According to RPBE, PtPb in P63/mmc has a formation energy of -0.2 eV atom⁻¹. In the lab, it shows a formation enthalpy of -69 kJ/mol (give or take 0.034, by direct synthesis calorimetry).
At the DFT (LDA) level, L12 PdAu3 in Pm-3m shows a formation energy of -0.1 eV atom⁻¹. Experiment gives PdAu3 (alloy, Fm-3m) a formation enthalpy of -32 kJ/mol (298 K, direct reaction calorimetry).
According to BEEF-vdW, with its ensemble's spread, rock-salt ZrC has a formation energy of -0.9 eV atom⁻¹. Experiment gives it a formation enthalpy of -188 kJ/mol (298 K).
At the PBE+D3 level, Na6Si3OS8 in P21/c shows a formation energy of -1.3 eV atom⁻¹.
According to hybrid DFT (HSE06), SmNbO4 in C2/c has a formation energy of -3.3 eV atom⁻¹.
According to DFT (PBEsol), MnWO4 in P2/c has a formation energy of -2.0 eV atom⁻¹. Experiment gives it a formation enthalpy of -1305 kJ/mol (monoclinic, 298 K).
According to PBE0, AgIO3 in Pca21 has a formation energy of -0.2 eV atom⁻¹. Experiment gives it a formation enthalpy of -171.1 kJ/mol (298 K).
At the MS2 level, rhombohedral CsGeI3 shows a formation energy of -0.9 eV atom⁻¹.
According to DFT (r2SCAN), spinel ZnFe2O4 in Fd-3m has a formation energy of -1.6 eV atom⁻¹. As measured, it has a formation enthalpy of -1171.6 kJ/mol (298 K).
At the PBE+D3 level, Ru2VSi in Fm-3m shows a formation energy of -0.6 eV atom⁻¹.
According to vdW-DF-cx, A15 Cr3Si has a formation energy of -0.4 eV atom⁻¹. When Cr3Si (Pm-3n) is measured, the formation enthalpy is -138.1 kJ/mol (A15).
At the MS2 level, A15 Ti3Ir shows a formation energy of -0.6 eV atom⁻¹.
At the RPBE level, Ba5In4Te4S7 in Imm2 shows a formation energy of -1.3 eV atom⁻¹.
According to revPBE, BaSm2ZnO5 in Pnma has a formation energy of -2.6 eV atom⁻¹.
At the r²SCANh level, Li3BO3 in P21/c shows a formation energy of -2.4 eV atom⁻¹.
At the HSE06+D3 level, orthorhombic perovskite SrHfO3 in Pnma shows a formation energy of -3.6 eV atom⁻¹. Experiment gives it a formation enthalpy of -426.26 kcal/mol (298 K).
According to r²SCANh, vacancy-ordered double perovskite Cs2TeBr6 in Fm-3m has a formation energy of -1.3 eV atom⁻¹.
According to DFT (LDA), B1 YN has a formation energy of -2.1 eV atom⁻¹. Experiment gives it a formation enthalpy of -301 kJ/mol (298 K).
According to LAK, Tl2Cd2(SO4)3 in P213 has a formation energy of -1.6 eV atom⁻¹.
According to vdW-DF3-opt2, NbS2Cl2 in C2/m has a formation energy of -1.2 eV atom⁻¹.
According to PBE+U, CaV2O6 in C2/m (remark: it relaxed far from the starting structure) has a formation energy of -2.7 eV atom⁻¹. Experiment gives CaV2O6 (C2/m) a formation enthalpy of -2335.5 kJ/mol (298 K).
At the revTPSS level, CaBi2 in Cmcm shows a formation energy of -0.6 eV atom⁻¹.
At the r²SCAN+D4 level, KAg2PS4 in I-42m shows a formation energy of -0.6 eV atom⁻¹.
At the LAK level, tetradymite-type Sb2Te2Se in R-3m shows a formation energy of -0.1 eV atom⁻¹.